wurtzite MgSe in P63mc, -0.75% biaxial strain in the (11-20) plane by HSE06 → theoretical band gap 3.65 eV [observed: unstrained MgSe (zincblende, F-43m): band gap 4.0 eV]
Ga2Al4P3N3 in P3m1 by PET-MAD-S 1.6 (machine-learned potential) → Voigt–Reuss–Hill shear modulus 67.39 GPa, Young's modulus E in the Hill approximation 171.1 GPa, c11 206.7 GPa, c12 68.36 GPa, c13 77.92 GPa, c33 259.4 GPa
W3S8O in Cmmm by HSE06 → average DOS within approximately ±0.4 eV of the Fermi level 0.352 states/eV per atom
Ti6BSb2 in P-62m by HSE06 → average DOS within approximately ±0.2 eV of the Fermi level 0.219 states/eV per atom, Voigt–Reuss–Hill shear modulus 90.35 GPa, Young's modulus E in the Hill approximation 222.8 GPa, c11 267.6 GPa, c12 92.79 GPa, c13 79.87 GPa
rutile-type RuO2 by PET-OMAD-S (machine-learned potential) → V/N 10.3 A^3/atom [observed: volume 10.45 Å³/atom (diffraction)]
ScGaAl2N4 in Pmm2 by PBEsol → electron effective mass m* 0.51 m_e
SrAuZn in Imma by PBEsol → bulk elastic modulus 63 GPa
MgAgZn2 in P4/mmm by HISS → average DOS within approximately ±0.2 eV of the Fermi level 0.259 states/eV per atom, mean carrier speed at the Fermi energy 13.09 10⁵ m/s
TiCo3Al2 in P4/mmm by PBEsol+SOC → theoretical band gap 0.00 eV
epsilon-InSe, (0001) biaxial strain, ε∥ = +2.4%, ε⊥ = 0 by r²SCAN+D4 → theoretical Eg (direct) 0.459 eV [observed: unstrained InSe (P-6m2): band gap 1.31 eV (4 K, near-band-edge photoluminescence peak)]
CaMg3C4N8 in R-3m by r2SCAN → formation enthalpy -0.86 eV/atom
InAl2NP2 in I-4m2 by r2SCAN → minimum optical phonon frequency ω_min at the Γ point (imaginary modes negative) 86.59 cm^-1, average lattice thermal conductivity at room temperature 17.47 W/m-K, basal-plane (⊥ c) lattice thermal conductivity at room temperature 21.75 W/m-K, orientation-averaged phonon thermal conductivity at room temperature for isotopically pure material 17.50 W/m-K